Benchmark for Mn3Al10 (P63/mmc)

Density. Calculations give 3.75 g/cm³ with r2SCAN. Measurements give 3.708 g/cm³ (X-ray).

Lattice constant c. Calculations give 7.838 Å with r2SCAN and 7.723 Å with PBEsol. Measurements give 7.898 Å.

Lattice constant a. Calculations give 7.502 Å with r2SCAN and 7.451 Å with PBEsol. In the lab it is 7.543 Å.